Simulation summary

We ran HSE06 hybrid DFT on Zn2SF2 in P42/nmc and found that its computed E_gap is 3.48 eV. We ran r2SCAN meta-GGA on ThMgAl44Si14 in P2 and found that its computed E_gap is 0.00 eV. We ran an optimally tuned hybrid with spin-orbit coupling on Zn2InAsTe2 in P3m1 and found that its computed E_gap is 1.31 eV. We ran r2SCAN meta-GGA on RuZn in R-3m and found that its computed E_gap is 0.00 eV. We ran HSE06 hybrid DFT on cesium sodium indium chloride in Fm-3m and found that its computed E_gap is 4.58 eV. In the lab, Cs2NaInCl6 (Fm-3m) shows an optical gap of 4.9 eV (powder, UV-vis absorption). When zinc-blende aluminum phosphide is calculated with GW (G₀W₀@r²SCAN), the computed E_gap is 2.65 eV. Experimentally, it has a band gap of 2.43 eV. When ordered ZrCoGa1.5Al3.5 in Pma2 is calculated with r2SCAN meta-GGA, the computed E_gap is 0.00 eV. When AlAsSe3 in C2/m is calculated with DD-r²SCANH with spin-orbit coupling, the computed E_gap is 2.71 eV. When Zn24Se6S17 in Pm is calculated with HSE06 hybrid DFT, the computed E_gap is 2.65 eV. We ran r2SCAN meta-GGA on Sr8Ru15P16 in P-4m2 and found that its computed E_gap is 0.00 eV. When Na2CuSbTe3 in P213 is calculated with HSE06 hybrid DFT, the computed E_gap is 1.55 eV. When PbSn4O10 in P42/mnm is calculated with HSE06 hybrid DFT, the computed E_gap is 2.14 eV. We ran HSE06 hybrid DFT on MgIn14TcO24 in P1 and found that its computed E_gap is 2.22 eV. When CsHf4O7N in P42/m is calculated with HSE06 hybrid DFT, the computed E_gap is 4.90 eV. We ran HSE06 hybrid DFT on LaOBr in I4/mmm and found that its computed E_gap is 5.67 eV. In experiments on LaOBr (P4/nmm), the band gap is 5.35 eV (powder, diffuse reflectance). When sodium orthoantimonate in P2/c is calculated with HSE06 hybrid DFT, the computed E_gap is 4.22 eV. We ran PBE0 on Ca16BiSi7O31F in Pm and found that its computed E_gap is 6.28 eV. We ran DD-r²SCANH with spin-orbit coupling on PbLa3Mo6O24 in P1 and found that its computed E_gap is 3.08 eV. When Ba2Ru2Cu4P5 in I4mm is calculated with r2SCAN meta-GGA, the computed E_gap is 0.00 eV. When OsPTe in P21/c is calculated with HSE06 hybrid DFT, the computed E_gap is 1.95 eV. We ran r2SCAN meta-GGA on indium arsenate in Cmcm and found that its computed E_gap is 2.32 eV. When (SF6)(F2) in C2/m is calculated with HSE06 hybrid DFT, the computed E_gap is 6.26 eV. We ran HSE06 hybrid DFT on Li10BaLa4Al4SiO20 in Cm and found that its computed E_gap is 6.39 eV. When CrV3O9 in P63/mmc is calculated with HSE06 hybrid DFT, the computed E_gap is 3.32 eV.